Simulation summary

formula, symmetry, system, theory, remark, theoretical band-gap energy [eV], experimental value
monoclinic Al3Ga2InN6, #8, "uniaxial ε_[001] = +1%, ε_⊥ = 0", DFT-r2SCAN, -, 2.38, -
CdI2-type Cl2Mg, -, -, HSE06@PBE, -, 6.92, Cl2Mg (R-3m): band gap 9.2 eV
orthorhombic AlB3N4, #44, -, PBE+D3(BJ), -, 2.27, -
tetragonal LaPd2Si2, #139, under biaxial strain of +1.5% in the (001) plane, DFT-PBEsol, -, 0.00, "unstrained LaPd2Si2 (I4/mmm): band gap 0 eV (a metal, no gap)"
Se2Zr, -, "freestanding sheet, fixed PtSe2 cell", DFT-HSE06, -, 0.90, -
RuCoNi2Ge4, Pm, -1.5% biaxial strain in the (001) plane, optB86b-vdW, -, 0.00, -
hexagonal Ga2H3O9P3, #176, fixed Sc2H3P3O9 cell, r2SCAN+rVV10, -, 5.73, -
hexagonal In2SSe, #187, -, GLLB-SC, -, 1.21, -
orthorhombic HfSe8Zr3, #25, -, mBJ, -, 0.97, -
hexagonal HfS4W, #187, under biaxial strain of -1.6% in the (0001) plane, DFT-HSE06, "doubtful: the step to a band edge, which was taken from another method's bands, may not hold here", 0.00, -
rhombohedral Bi2O6PbSn, #146, -, PW91, -, 2.08, -
trigonal Ga3InS3Se, #156, -, HSE06@PBE, -, 1.90, -
trigonal Au3RbSe2, #164, uniaxially strained by +0.75% along [0001], HSE06@PBE, -, 2.29, -
alpha-LiFeO2-type InLiO2, -, "under biaxial strain of +3% in the (001) plane, other dimensions fixed", r2SCAN+rVV10, -, 2.41, "InLiO2 (I41/amd): optical gap 4.0 eV (from a Tauc plot, at an unstated temperature, by diffuse reflectance, on a powder)"
HgMg2Se3, P-3m1, on the lattice of PbMg2Se3, RPBE, -, 0.22, -
orthorhombic N5Nb3, #63, -, DFT-PBE, -, 0.79, -